DFT results

formula, space group, system, theory, remark, result, expt.
IrF4, Fdd2, "+1% (100) biaxial strain, out-of-plane dimension fixed", DFT-HSE06, -, largest on-site spin moment 0.738 μB, -
W3Al, Immm, -, RPA@r²SCAN, -, formation enthalpy 0.06 eV/atom, -
tetragonal SiS2, I-42d, -, MS1, -, directional harmonic mean hole mass ⟨1/mh*⟩⁻¹ 1.301 m_0, -
RuO2, C2/m, +0.5% biaxial strain in the (001) plane, DFT-r2SCAN, -, length of lattice vector a 14.02 Å; lattice parameter b 3.114 Å; c 4.610 Å; density ρ 6.597 g/cm3; average distance from each atom to its closest neighbor 1.938 Å; minimum first-shell distance around O 1.912 Å, "unstrained RuO2 (tetragonal, P42/mnm): density 7.05 g/cm³ (298 K)"
MnH12TeO9, R3, pressure: 3 GPa, r²SCAN+SOC, -, net magnetization 0.22 μB/atom, -
In5GaSe6, Cm, -, N12-SX, -, theoretical VBM–CBM gap 1.32 eV, -
Co2Sr2CP2, C2/m, -, PET-OMat-S (machine-learned potential), -, mean atomic volume 17.7 Å³ per atom, -
FeGe2F6, P-1, "biaxial ε∥ = -3%, (001) plane", SCAN+rVV10, -, net magnetization 0.44 μB/atom, -
ordered Cd0.2Zn0.8S0.4Se0.6, R3m, "biaxial ε∥ = -2.4%, (0001) plane", optPBE-vdW, -, me* 0.12 m_0, -
ordered Sr0.5Ca0.5NbO3, P4/mmm, -, DFT (LDA), -, electronic DOS in a window of about ±0.2 eV centered on the Fermi energy 0.247 states/eV per atom, -
FeRuLaSi2, I-4m2, -, DFT-r2SCAN, -, electronic DOS in a window of about ±0.2 eV centered on the Fermi energy 0.502 states/eV per atom; arithmetic mean of the Voigt and Reuss shear moduli 75.77 GPa; Young's modulus (Voigt–Reuss–Hill average) 187.5 GPa; elastic modulus C11 245.2 GPa; elastic modulus C12 108.8 GPa; elastic modulus C13 67.99 GPa, -
Ni8W, I4/mmm, -, MEAM (force field), -, elastic modulus C44 141.6 GPa; Poisson's ratio νH in the Hill approximation 0.315; longitudinal sound velocity vl (polycrystalline) 5.854 km/s; polycrystalline transverse sound velocity 3.045 km/s; Debye temperature derived from elastic moduli 451.6 K, -
zinc blende AlN, -, +1.5% shear deformation between [110] and [001], DFT-PBEsol, doubtful, me* 0.37 m_0, -
Ga3Co4Fe, R-3m, -, MACE-MPA-0 (machine-learned potential), -, formation enthalpy -0.25 eV/atom, -
NiSi, P4/mmm, -, DFT-PBEsol, -, Debye temperature derived from elastic moduli 307.3 K, "NiSi (Pnma): Debye temperature 497 K (single crystal, calorimetric, T^3 term of the low-temperature specific heat)"
Ni8N, Fm-3m, +0.5% uniaxial strain along [001], DFT-PBEsol, -, electronic DOS in a window of about ±0.2 eV centered on the Fermi energy 1.395 states/eV per atom; near-EF spin polarization -41.26 %; largest on-site spin moment 0.606 μB; magnetocrystalline anisotropy energy E_MCA (positive favors an easy axis) -0.002 meV atom⁻¹; MAE per unit volume (positive for easy-axis anisotropy) -0.027 MJ/m³; orbital magnetic moment of the most magnetic element 0.021 μB, -